Simulation summary

Q: What does DFT (r2SCAN) give for Li$_2$V(AsO$_4$)(CO$_3$) (P2$_1$/m)?
A: The volume is 12 Å³ per atom.

Q: What does DFT (r2SCAN) give for Li3Ag3P2S8 (P1)?
A: The volume is 20 Å³ per atom.

Q: What does DFT (r2SCAN) give for Mg$_4$IrPd$_3$ (P4/mmm)?
A: The volume is 15 Å³ per atom.

Q: What does DFT (r2SCAN) give for Ca$_4$AlSn$_3$ (I4/mcm)?
A: The volume is 28 Å³ per atom.

Task: estimate the DFT (r2SCAN) result for yttrium disilicide (YSi$_2$) (C2/m).
Answer: volume 20 Å³ per atom
Experiment gives YSi2 (P6/mmm) a volume of 17.71 Å³/atom (diffraction).

Q: What does DFT (r2SCAN) give for HfNbMo4 (F-43m)?
A: The volume is 18 Å³ per atom.

Task: estimate the DFT (r2SCAN) result for BaPa$_2$O$_6$ (P$\bar{3}$m1).
Answer: volume 15 Å³ per atom

Q: What does r2SCAN+rVV10 give for InIBr2 (P-1)?
A: The volume is 34 Å³ per atom.

Task: estimate the DFT (r2SCAN) result for Zr$_3$TiSn$_2$ (Ibam).
Answer: volume 22 Å³ per atom

Q: What does r2SCAN+U give for CsNiPO$_4$·6H$_2$O (F$\bar{4}$3m)?
A: The volume is 10 Å³ per atom.

Q: What does DFT (r2SCAN) give for SrSnGeO5 (C2/c)?
A: The volume is 14 Å³ per atom.

Q: What does DFT (r2SCAN) give for BaMg$_2$InGa (I4mm)?
A: The volume is 28 Å³ per atom.

Q: What does r2SCAN+U+rVV10 give for Cs$_2$VCl$_4$ (I4/mmm)?
A: The volume is 30 Å³ per atom.

Q: What does r2SCAN+U give for LiV$_2$O$_2$(BO$_3$) (P2$_1$/c)?
A: The volume is 9 Å³ per atom.

Q: What does DFT (r2SCAN) give for Ba$_2$CuIr$_3$O$_{12}$ (C2/m)?
A: The volume is 13 Å³ per atom.

Q: What does DFT (r2SCAN) give for TiPd$_2$Cu (P4/mmm)?
A: The volume is 14 Å³ per atom.

Q: What does DFT (r2SCAN) give for Sr$_2$RhZn$_3$Ge$_4$ (P$\bar{4}$m2)?
A: The volume is 20 Å³ per atom.

Task: estimate the r2SCAN+rVV10 result for TlAgZrTeSeS (P2$_1$/m).
Answer: volume 26 Å³ per atom

Q: What does DFT (r2SCAN) give for Ba$_2$CuF$_6$ (Cmce)?
A: The volume is 15 Å³ per atom.
When it is measured, the volume is 15.09 Å³/atom (diffraction).

Q: What does DFT (r2SCAN) give for RbPrNb$_2$O$_7$ (Imma)?
A: The volume is 15 Å³ per atom.

Q: What does DFT (r2SCAN) give for MgTaOsAl (F$\bar{4}$3m)?
A: The volume is 15 Å³ per atom.

Task: estimate the DFT (r2SCAN) result for YGa6Al (P4/mmm).
Answer: volume 18 Å³ per atom

Task: estimate the DFT (r2SCAN) result for BaRh(BO3)2 (R-3).
Answer: volume 12 Å³ per atom

Task: estimate the r2SCAN+rVV10 result for FrLiMnSe$_2$ (I$\bar{4}$m2).
Answer: volume 27 Å³ per atom

Q: What does r2SCAN+rVV10 give for FeNbSe$_3$ (P2$_1$/m)?
A: The volume is 22 Å³ per atom.

Task: estimate the DFT (r2SCAN) result for Pd$_{13}$P$_2$ (P$\bar{1}$).
Answer: volume 15 Å³ per atom

Task: estimate the r2SCAN+U result for SrBiMn2O6 (Cm).
Answer: volume 12 Å³ per atom

Task: estimate the DFT (r2SCAN) result for V$_3$C$_2$As (P6$_3$/mmc).
Answer: volume 11 Å³ per atom

Task: estimate the r2SCAN+U+rVV10 result for Tl$_5$FeBr$_8$ (I$\bar{4}$).
Answer: volume 40 Å³ per atom

Q: What does DFT (r2SCAN) give for Fe$_2$CoPdPt$_4$ (P4mm)?
A: The volume is 14 Å³ per atom.

Task: estimate the DFT (r2SCAN) result for Li2PuN2 (P-3m1).
Answer: volume 12 Å³ per atom

Q: What does DFT (r2SCAN) give for Ca$_3$Ge$_3$Si (C2/m)?
A: The volume is 23 Å³ per atom.